Ag₁₆Hg₈CoSn₇Se₈S₂₄ in Cm, No. 8 was studied in HSE06, where its calculated energy gap equals 0.00 eV.
K₂UTeO₇ in P2₁/c, No. 14 was studied in G0W0 from r2SCAN, before the exciton, where its calculated G0W0 band gap without excitonic effects equals 5.27 eV.
Mo₅C₂ in C2/c, No. 15 was studied in r2SCAN, where its net magnetization equals 0.00 μB per atom.
Experimentally, La4Pb3 (I-43d) has a volume of 33.81 Å³/atom (diffraction). Within PBEsol, La₄Pb₃ in I4̄3d, No. 220 is found to have an atomic volume of 33.3 Å³/atom.
Bi₁₅PdSc₁₆S₄₈ in P1, No. 1 was studied in r2SCAN, where its formation energy equals -1.25 eV/atom.
Within r2SCAN, interstitial P in Co7NiSi16 in Fm-3m is found to have a net cell magnetic moment change ΔM for one added P atom of 0.00 μB.
Within HSE06, Rb2Sn2Te3 in C2/c is found to have a calculated energy gap of 1.01 eV.
Within r2SCAN+rVV10, Ba₂Sb₂S₅ in Pca2₁, No. 29 is found to have an atomic volume of 28.6 Å³/atom.
ilmenite-type MgSnO3 in R-3 was studied in G0W0 from r2SCAN, where its calculated difference between the direct and fundamental G0W0 band gaps without excitonic effects equals 0.22 eV.
The (001) surface of AgCrHfS4 in Imma was studied in r2SCAN, where its ionization energy equals 5.84 eV.
Within r2SCAN, ZrPdGe in Pnma, No. 62 is found to have a formation energy of -0.95 eV/atom.
Within r2SCAN+rVV10, Hg₂CdSe₂S(100) in Cmc2₁, No. 36 is found to have an electron affinity E_ea calculated with a semilocal XC functional of 5.53 eV and a VBM depth below vacuum (semi-local functional) of 5.65 eV.